Calculated properties

TASK gives As2Cd4I3 (Pa-3) (lattice parameters and atomic positions from r2SCAN+rVV10) a computed minimum direct band gap of 2.60 eV.

optB88-vdW predicts that rhombohedral CsGeBr3 (R3m) has a ΔEf of -1.20 eV/atom.

SCAN predicts that YGa (Cmcm) has a magnetic moment per atom of 0.12 Bohr magnetons per atom.

optB88-vdW predicts that Ba5Nb4O15 (P-3m1) has a ΔEf of -3.25 eV/atom.

rev-vdW-DF2 predicts that BiCsGeS4 (P2_1/c) has a ΔEf of -0.71 eV/atom.

LC-ωPBE gives KCu4AsS4 (P21) (on the r2SCAN structure) a computed electronic band gap of 6.83 eV.

GGA-PBE predicts that antifluorite K2Te has a ΔEf of -1.04 eV/atom.

r²SCAN+rVV10 gives F4LiY (I4_1/a) (remark: the highest of several in any direction) a long-wavelength LO phonon frequency ωLO of 599 1/cm.

When Fe5O12Y3 (Ia-3d) is measured, the ordered moment is 3.75 μB (garnet, for Fe, octahedral (a) site, polarized neutron diffraction). PBE0 gives yttrium iron garnet (Fe5O12Y3) a spin moment per Fe atom of 4.03 μB.

As measured, YN (Fm-3m) has a band gap of 1.5 eV. RPBE predicts that rock-salt YN (Fm-3m) has a computed electronic band gap of 0.29 eV.

B3LYP predicts that Cl2Yb (Pbca) has a computed electronic band gap of 3.45 eV.

Experimentally, B2Ti (P6/mmm) has a C33 of 440 GPa (single crystal), a C44 of 250 GPa (hexagonal, single crystal, 298 K) and a C66 of 299 GPa (single crystal, 300 K, rectangular parallelepiped resonance). r²SCAN0 predicts that AlB2-type B2Ti has a second-order elastic constant C33 of 506 GPa, a second-order elastic constant C44 of 287 GPa and a second-order elastic constant C66 of 319 GPa.